monoclinic Rb2SnSeTe (No. 11) by mTASK => theoretical smallest direct gap 1.864 eV
trigonal Ga4AlBN6 (No. 156) by DFT (PBEsol) => theoretical smallest direct gap 2.285 eV
rhombohedral NaBrF2 (No. 166) by rMS-RPBEl => theoretical smallest direct gap 2.541 eV
tetragonal MgZnHg2Te4 (No. 121) by HSE06 hybrid DFT => theoretical smallest direct gap 1.141 eV, hole mass (harmonic mean over directions) 0.191 m_e
HfW2O8 (P-3m1), +2% biaxial strain in the (0001) plane, other dimensions held by r²SCAN+D3(BJ) => theoretical smallest direct gap 4.121 eV
tetragonal NaGaTe2 (No. 115), (001) biaxial strain, ε = +1% by DFT (PBEsol) => theoretical smallest direct gap 0.392 eV
triclinic CuBiW2O8 (No. 1), under an applied pressure of 10 GPa by sX-LDA => theoretical smallest direct gap 1.885 eV [experiment: CuBiW2O8 (P1) at ambient pressure: smallest direct gap = 1.95 eV (powder, optical absorption)]
monoclinic BaBiO3 (No. 12), under an applied pressure of 6 GPa by HSE06 hybrid DFT => theoretical smallest direct gap 2.103 eV
CoPTe (P213) by r2SCAN meta-GGA => theoretical smallest direct gap 0.908 eV
rhombohedral Pb3CdTe4 (No. 166) by TPSS => theoretical smallest direct gap 0.870 eV
monoclinic Cd4Mg3ZnS2Te6 (No. 8), shear strain of +1.5% between the [010] and [100] directions by HSE06 hybrid DFT => theoretical smallest direct gap 1.779 eV
orthorhombic InGaPAs (No. 25), (001) biaxial strain, ε = +0.8% by mBEEF => theoretical smallest direct gap 0.708 eV
orthorhombic Lu2ScNbO7 (No. 63) by EV93 => theoretical smallest direct gap 2.938 eV
Xe (P63/mmc) by GW (G₀W₀@r²SCAN) => theoretical smallest direct gap 9.794 eV [experiment: Xe (solid, Fm-3m): band gap = 9.3 eV (55 K)]
triclinic C7H6N4Se (No. 2) by DFT-LDA => theoretical smallest direct gap 1.695 eV
tetragonal BaMg2P2 (No. 139) by DFT-LDA => theoretical smallest direct gap 1.143 eV
monoclinic LaSc3As4Se4 (No. 6), (010) biaxial strain, ε = +1.5% by GW (G₀W₀@r²SCAN) => theoretical smallest direct gap 1.016 eV
TlRbLi2TeSe (Pm), +1.5% biaxial strain in the (001) plane by DFT (PBEsol) => theoretical smallest direct gap 1.554 eV
monoclinic C28H22O2S4 (No. 14), under an applied pressure of 0.5 GPa by RS-DDH => theoretical smallest direct gap 2.151 eV
hexagonal LaSH (No. 187), under an applied pressure of 3 GPa by HSE06 hybrid DFT => theoretical smallest direct gap 3.388 eV, hole mass (harmonic mean over directions) 0.380 m_e
rhombohedral LiHgSeH (No. 166) by PBEsol0 => theoretical smallest direct gap 2.303 eV
cubic NaSrTiBiO6 (No. 216) by WC => theoretical smallest direct gap 0.984 eV
chalcopyrite MgGeP2, (001) biaxial strain, ε = +3% by PBEsol+D3 => theoretical smallest direct gap 0.952 eV [experiment: unstrained MgGeP2 (sphalerite, F-43m): band gap = 2.0 eV]
hexagonal RbNaSc2S4 (No. 187) by TM => theoretical smallest direct gap 2.572 eV
kesterite Cu2ZnGeTe4 by HSE12 => theoretical smallest direct gap 1.005 eV
rhombohedral KRhSe2 (No. 166) by DFT-LDA => theoretical smallest direct gap 0.835 eV
zinc-blende ZnS (No. 216) by DFT (PBEsol) => theoretical smallest direct gap 2.086 eV [experiment: band gap = 3.68 eV (zincblende, 300 K)]
tetragonal K2I3BrF2 (No. 107) by HISS => theoretical smallest direct gap 2.621 eV, hole mass (harmonic mean over directions) 1.023 m_e
tetragonal Cd2SnGeAs4 (No. 121) by MVS => theoretical smallest direct gap 0.319 eV
rhombohedral InAl4As4Sb (No. 160), (0001) biaxial strain, ε = +0.5% by DFT (PBEsol) => theoretical smallest direct gap 0.487 eV
TiMnO4 (P21/c), +2% biaxial strain in the (001) plane by BEEF-vdW => theoretical smallest direct gap 0.734 eV
SnSeTe, sheet, +2% biaxial strain in its plane by SCAN (remark: doubtful: the gap is so narrow that the bands may be crossed or inverted) => theoretical smallest direct gap 0.582 eV